DFT results

## (11-20)-oriented Au2AgPd surface [P-6m2], d_slab = 5.8 Å
GGA-PBE results
mean distance to the nearest neighbour: 2.752 Å
distance between the film's outermost nuclei: 4.247 Å
shortest distance between two atoms: 2.731 Å

## (010)-oriented MgCd2S3 surface [Imm2], d_slab = 18.4 Å
GGA-PBE results
electron affinity: 4.41 eV

## SnZnSe2 [R3m], neutral Zn-on-Sn antisite, 28-atom cell, from the pure elements
LDA results
remark: doubtful: it includes the strain energy of another functional's geometry
formation energy: 0.02 eV

## SnPtS4, sheet
GGA-PBEsol results
lattice constant a: 3.593 Å
lattice constant b: 6.205 Å
mean distance to the nearest neighbour: 2.413 Å
height between the outermost atoms: 2.799 Å
mean distance from Pt to its 6 nearest neighbours: 2.386 Å

## TiSSe [P3m1], sheet, 1 layer
SevenNet-0 (machine-learned potential) results
remark: doubtful: it includes the strain energy of another functional's geometry
formation energy: -1.22 eV per atom

## TaNbAsP [Imm2], Sb substituting for As, 1 in 9
GGA-PBE results
lattice constant a: 3.385 Å
lattice constant b: 3.453 Å
lattice constant c: 11.62 Å
mean distance from the doped site to its 6 nearest neighbours: 2.709 Å
change in volume per atom: 1.207 %

## (110)-oriented chalcopyrite MgGeP2 surface, d_slab = 6.2 Å
CHGNet 0.3.0 (machine-learned potential) results
surface energy: 0.54 J/m²

## Nb2C [P-3m1]
GGA-PBE results
lattice constant a: 3.135 Å
lattice constant c: 4.986 Å
density: 7.738 g/cm³
mean distance to the nearest neighbour: 2.197 Å
shortest distance between two atoms: 2.197 Å
observed: a = 3.128, c = 4.974 Å (Mo2C type, pseudohexagonal), density 7.86 g/cm³ (Mo2C type, pycnometer)

## (11-20)-oriented ordered In0.6Ga0.2Al0.2P surface [R3m], d_slab = 8.1 Å
HSE03 results
ionization potential: 5.70 eV

## SnGe2S2O4 [P1]
MACE-MPA-0+D3(BJ) (machine-learned potential) results
volume: 17.6 Å³ per atom

## Li2MgBi [P4/mmm], lead dopant on a bismuth site (Pb(Bi)), 1 out of 8
r²SCAN results
remark: doubtful
density of states within about 0.4 eV of the Fermi level: 0.259 states/eV per atom

## rock-salt SrO [Fm-3m]
PBE0@PBE results
calculated band gap: 5.76 eV
observed: band gap 5.8 eV

## HfTiSi2 [Pmc21], (010) surface, 15.4 Å film
GGA-PBE results
surface energy: 2.36 J/m²

## Hf3GeO8 [P-43m], neutral vacant hafnium site (Va(Hf)), cell size N_atoms = 24
GGA-PBE results
mean outward shift of the defect site's first shell of neighbours: 0.149 Å
largest shift of a host atom: 0.215 Å

## (100)-oriented beta-Ga2O3 surface, d_slab = 11.9 Å
GGA-PBE results
remark: doubtful: it includes the strain energy of another functional's geometry
surface energy: 0.40 J/m²

## NaCl-type CaSe, bismuth dopant on a calcium site (Bi(Ca)), 1 out of 16
r²SCAN results
remark: doubtful: the moment doesn't fit the electron count, so bands are partly filled on this k-mesh
calculated widest gap near the Fermi level: 2.675 eV
calculated gap between filled and empty levels: 0.000 eV
observed: undoped CaSe (Fm-3m): band gap 3.85 eV